Simulation summary

evGW0 predicts that SrMg$_{2}$As$_{2}$ (I4/mmm, tetragonal) has a theoretical band gap of 1.35 eV.

evGW0 predicts that RhSbAs (P21/c) has a theoretical band gap of 0.84 eV. As measured, it has a band gap of 0.4 eV (ceramic, 300 to 500 K, thermal gap, approximate, resistivity vs temperature).

DFT-HSE06 gives KNbO$_{2}$F$_{2}$ (Cmc2$_{1}$, orthorhombic) a theoretical band gap of 3.82 eV.

DFT-r2SCAN gives CuMgVO$_{4}$ (Cmcm, orthorhombic) a theoretical band gap of 1.35 eV.

GW (G0W0 from r2SCAN) predicts that Zn$_{3}$WN$_{4}$ (P-43m, cubic) (start: r²SCAN) has a theoretical band gap of 3.15 eV. In the lab, Zn3WN4 (Pmn21) shows a band gap of 4.0 eV (powder, diffuse reflectance).

DFT-HSE06 gives Zn$_{3}$TeO$_{6}$ (R3, rhombohedral) a theoretical band gap of 3.33 eV.

DFT-HSE06 predicts that Hf₂Sc₃NaCs₂S₁₀ (Cm) has a theoretical band gap of 2.59 eV.

DFT-HSE06 gives KSnS (P-3m1, trigonal) a theoretical band gap of 0.00 eV.

r2SCAN+rVV10 gives GaAlCl$_{4}$ (I4$_{1}$/a, tetragonal) a theoretical band gap of 4.58 eV.

DFT-r2SCAN gives Pt$_{3}$In (I4/mmm, tetragonal) a theoretical band gap of 0.00 eV. When Pt3In (Cu3Au type, Pm-3m) is measured, the band gap is 0 eV (a metal, no gap).

DFT-HSE06 gives NaHg$_{2}$ScO$_{4}$ (P2/m, monoclinic) a theoretical band gap of 3.52 eV.

DFT-HSE06 predicts that CuGaCl$_{4}$ (P-42c, tetragonal) has a theoretical band gap of 3.78 eV.